SrSeO4 [P21/c] by LAK -> volume 15 Å³/atom; vs measured: volume 14.52 Å³/atom (diffraction)
pyrite-type NiSe2 [Pa-3] by vdW-DF2 -> volume 20 Å³/atom; vs measured: volume 17.65 Å³/atom (diffraction)
ZnLi₂Ge [No. 216] by r2SCAN0 -> volume 14 Å³/atom; vs measured: volume 14.28 Å³/atom (diffraction)
alpha-Sm [R-3m] by PBE+D3 -> volume 32 Å³/atom; vs measured: volume 33.12 Å³/atom (diffraction)